| compound | symmetry | system | method | remark | result | experiment |
|---|---|---|---|---|---|---|
| La2Cu2Al | C2/c, monoclinic | (101)-oriented surface | DFT (r2SCAN) | - | γ_surf 0.92 J m⁻² | - |
| Zn2V4O9 | C2/m, monoclinic | - | r²SCAN+U | - | mass per unit volume 5.13 g/cm³; energy relative to the most stable decomposition products 88 meV/atom | - |
| RuSn2 | I4/mcm, tetragonal | - | r²SCAN+rVV10 | - | average volume per atom 19.4 A^3/atom | volume = 19.37 Å³/atom (diffraction) |
| Zr10NiSnSb4 | I422, tetragonal | (111)-oriented surface, nonmagnetic calculation | DFT (r2SCAN) | - | γ_surf 1.59 J m⁻² | - |
| TiSnO4 | I41/amd, tetragonal | - | DFT (r2SCAN) | - | average volume per atom 12.3 A^3/atom | - |
| Nb5Al2C3 | R-3m, rhombohedral | - | DFT (r2SCAN) | - | net magnetic moment μ 0.00 μB per atom | - |
| HfBi | Cmcm, orthorhombic | - | DFT (r2SCAN) | - | bulk modulus B 94 GPa | - |
| Ba3MgTa2O9 | P-3m1, trigonal | - | r²SCAN, of the electrons alone, at long wavelengths | - | refractive index anisotropy (Δn) 0.023; n 2.064 | - |
| Zr3TiGe4O12 | Pm, monoclinic | (100)-oriented surface | DFT (r2SCAN) | may be polar | γ_surf 1.25 J m⁻² | - |
| MnCoP | Pnma, orthorhombic | - | DFT (r2SCAN) | - | modulus of rigidity 114 GPa; E 281 GPa | - |
| MgZn2S3 | Cmc21, orthorhombic | - | phonons at Γ and the response to a field (r²SCAN+rVV10) | - | relative permittivity εr (static, AMSET input) 7.6; effective polar phonon energy 46 meV | - |
| perovskite GdScO3 | - | - | Boltzmann equation in r²SCAN | without scattering by spins | lattice thermal conductivity anisotropy ratio κ_max/κ_min at 300 K (BTE, r2SCAN) 1.18; κ_lat along the lowest-conductivity axis (T = 300 K, BTE, r²SCAN) 3.59 W m⁻¹ K⁻¹; BTE-calculated mean phonon thermal conductivity κph at 300 K using the r²SCAN functional 3.95 W m⁻¹ K⁻¹; mean phonon thermal conductivity κph at 300 K and 20 nm grain size calculated with the r2SCAN functional 1.89 W m⁻¹ K⁻¹ | thermal conductivity = 3.5 W/(m K) (350 K, 3-omega) |
| HfTa2 | P63/mmc | - | DFT (r2SCAN) | - | width of the photon-energy range with indefinite permittivity 0.00 eV; CIELAB chroma 2; CIELAB L* 79.9; CIELAB a* 1; b* -2; minimum plasma energy over polarizations 2.86 eV | - |
| BaAg2GeS4 | P3121, trigonal | - | phonons at Γ and the response to a field (r²SCAN) | - | relative permittivity εr (static, AMSET input) 11.3; effective polar phonon energy 21 meV | - |
| Ge2Te3 | P-31m, trigonal | - | Boltzmann equation in the hybrid HSE06+D3 | without scattering by electrons | κL anisotropy (max/min) at 300 K from the HSE06 phonon BTE 1.38; lattice thermal conductivity along the least conductive direction at 300 K (BTE, HSE06) 1.55 W m⁻¹ K⁻¹; average lattice thermal conductivity at 300 K from the Boltzmann transport equation (HSE06) 1.93 W m⁻¹ K⁻¹; HSE06 mean lattice thermal conductivity κ_lat at 300 K including boundary scattering in 20 nm grains 0.957 W m⁻¹ K⁻¹ | - |
| LiSc2Pt2 | P4/mbm | - | DFT (r2SCAN) | - | modulus of rigidity 27 GPa; E 75 GPa | - |
| Mg2InSbO6 | R3 | temperature: 300 | Boltzmann equation in PET-MAD, on a structure that the potential relaxed and DFT didn't | - | off-diagonal share of the lattice thermal conductivity at 300 K in an MLIP-based BTE calculation 3.01 %; MLIP-BTE ratio of four-phonon to total scattering for heat-conducting modes at T = 300 K 2.7 %; phonon MFP at 50% of cumulative κL at 300 K from the Boltzmann transport equation with an MLIP 71.2 nm; 300 K lattice thermal conductivity (LTC) along a from the Peierls–Boltzmann equation using a machine-learned potential 9.84 W m⁻¹ K⁻¹; phononic thermal conductivity κph parallel to the crystallographic b axis at 300 K from the BTE with a machine learning potential (MLP) 9.84 W m⁻¹ K⁻¹; lattice thermal conductivity along the c axis at 300 K (BTE, MLIP) 9.79 W m⁻¹ K⁻¹ | - |
| Sr3Ag6Sn5 | Immm, orthorhombic | - | r²SCAN+rVV10 | - | net magnetic moment μ 0.00 μB per atom | - |
| Ti4TaIr | C2/m | - | DFT (r2SCAN) | - | modulus of rigidity 65 GPa; E 172 GPa | - |
| Zn3Al2S6 | C2 | - | DFT (r2SCAN) | - | ΔEf -1.10 eV/atom | - |
| Ba3ZnGa | Amm2 | spin-orbit: if heavy | linear response in r²SCAN | - | dimensionless e-ph coupling constant 0.44 | - |
| Y4SbSe3 | I4/mmm, tetragonal | - | DFT (r2SCAN) | - | average volume per atom 25.5 A^3/atom | - |
| Sb3AsTe6 | Cm, monoclinic | - | r²SCAN+D4 | - | net magnetic moment μ 0.00 μB per atom | - |
| Ca5P3F | P63/mcm | - | r²SCAN+rVV10 | - | mass per unit volume 2.75 g/cm³; energy relative to the most stable decomposition products -24 meV/atom; cohesion energy 4.37 eV/atom | - |